{"formula": "SrPtIn2", "sg": "Cmcm", "case": "(001) surface, 7.9 Å film", "xc": "PBEsol", "surface energy [J/m2]": 1.02}
{"formula": "TaZrSe4", "sg": "C2/c, monoclinic", "xc": "r2SCAN", "calculated band gap [eV]": 0.00}
{"formula": "CaBi2", "sg": "Cmcm", "case": "(001) surface, 6.8 Å film", "xc": "r²SCAN+rVV10", "remark": "doubtful: it includes the strain energy of another functional's geometry", "surface energy [J/m2]": 0.79}
{"formula": "Bi2OS2", "sg": "P4/nmm, tetragonal", "xc": "r²SCAN+D3(BJ)", "volume [Å³/atom]": 21.7}
{"formula": "Sn2SSe", "sg": "Amm2, orthorhombic", "case": "freestanding sheet, 2L", "xc": "HSE06@PBE", "remark": "doubtful", "calculated smallest direct gap [eV]": 1.185}
{"formula": "Cs3La3Si2I4", "sg": "Cc, monoclinic", "case": "Hf replacing La (site 1 of 3), site fraction 1/6", "xc": "PBE", "lattice constant a [Å]": 10.34, "lattice constant b [Å]": 14.27, "lattice constant c [Å]": 15.26, "mean distance from the doped site to its 2 nearest neighbours [Å]": 2.599, "change in volume per atom [%]": -3.515}
{"formula": "yttrium hypocarbide electride", "case": "(11-20) surface, film thickness 7.1 Å", "xc": "r2SCAN", "mean distance to the nearest neighbour [Å]": 2.289, "distance between the film's outermost nuclei [Å]": 5.408, "shortest distance between two atoms [Å]": 2.280}
{"formula": "Na3LiGa4S8", "sg": "P-4", "xc": "PBEsol", "density [g/cm³]": 2.845, "mean distance to the nearest neighbour [Å]": 2.390, "lattice constant a [Å]": 6.192, "lattice constant c [Å]": 9.305, "mean distance from Na to its 4 nearest neighbours [Å]": 2.725, "mean distance from Li to its 4 nearest neighbours [Å]": 2.586}
{"formula": "mercurous sulphate", "sg": "P2/c, monoclinic", "case": "neutral vacant S site, 28-atom supercell, elemental reference states", "xc": "SevenNet-0+D3(BJ) (machine-learned potential)", "formation energy [eV]": 7.84}
{"formula": "magnesium monoxide", "case": "(110) surface, film thickness 6.0 Å", "xc": "PBE", "ionization potential [eV]": 4.73, "experiment": "MgO (Fm-3m): ionisation energy = 6.7 eV (MIES)"}
{"formula": "BiSbSe2Te", "sg": "R3m, rhombohedral", "xc": "PET-OMat-S+D3(BJ) (machine-learned potential)", "bulk modulus [GPa]": 31, "experiment": "BiSbSe2Te (alloy, R-3m): bulk modulus = 46.5 GPa (high-pressure X-ray diffraction)"}
{"formula": "aluminium monoxycarbide", "sg": "P-6m2, hexagonal", "xc": "LDA", "remark": "doubtful: it includes the strain energy of another functional's geometry", "formation energy [eV/atom]": -1.40}
{"formula": "NbMo3S8", "sg": "Pmm2", "case": "neutral Nb-on-Mo antisite (site 2 of 3), 24-atom cell", "xc": "r2SCAN", "remark": "doubtful", "density of states within about 0.4 eV of the Fermi level [states/eV per atom]": 0.338}
{"formula": "TiNbCN", "sg": "I-4m2, tetragonal", "xc": "rVV10", "remark": "doubtful: it includes the strain energy of another functional's geometry", "formation energy [eV/atom]": -1.06}
{"formula": "Al3PAsSb", "sg": "Cm, monoclinic", "case": "neutral Al on the Sb site, periodic cell with 54 atoms", "xc": "PBEsol", "mean outward shift of the defect site's first shell of neighbours [Å]": -0.085, "largest shift of a host atom [Å]": 0.419}
{"formula": "Nb4CoP", "sg": "P4/mcc, tetragonal", "case": "neutral vacant Nb site, periodic cell with 24 atoms", "xc": "PBE", "mean outward shift of the defect site's first shell of neighbours [Å]": -0.017, "largest shift of a host atom [Å]": 0.167}
{"formula": "CoPt2Al2", "sg": "Imm2, orthorhombic", "xc": "PBE", "volume [Å³/atom]": 14.1}
{"formula": "hexagonal trisodium antimonide", "case": "(0001) surface, film thickness 14.3 Å", "xc": "PBE+D3(BJ)", "remark": "doubtful: it includes the strain energy of another functional's geometry", "surface energy [J/m2]": 0.41}
{"formula": "LaScTiBiO6", "sg": "Pm, monoclinic", "xc": "PBEsol", "mean distance from Sc to its 5 nearest neighbours [Å]": 2.042, "mean distance from Ti to its 5 nearest neighbours [Å]": 1.922}
{"formula": "FeCo2Pt", "sg": "Pmmm, orthorhombic", "case": "(110) surface, film thickness 4.2 Å", "xc": "PBEsol", "density of states within about 0.2 eV of the Fermi level [states/eV per atom]": 0.987, "spin polarisation near the Fermi level [%]": -56.25, "largest spin moment on one atom [μB]": 2.777}
{"formula": "Li3Ga2", "sg": "R-3m", "xc": "PBEsol", "formation energy [eV/atom]": -0.32}
{"formula": "Ga3Al2Sb5", "sg": "R3m", "case": "(11-20) surface, 8.8 Å film", "xc": "PBE", "surface energy [J/m2]": 0.47}
{"formula": "Ti8Si7Ge", "sg": "P2/m", "case": "neutral Si vacancy (site 1 of 5), 32-atom cell, from the pure elements", "xc": "PBEsol", "formation energy [eV]": 2.32}
{"formula": "Mo6GaAl", "sg": "Pm-3, cubic", "case": "neutral Al on the Ga site, periodic cell with 32 atoms", "xc": "PBE", "density of states within about 0.4 eV of the Fermi level [states/eV per atom]": 0.435}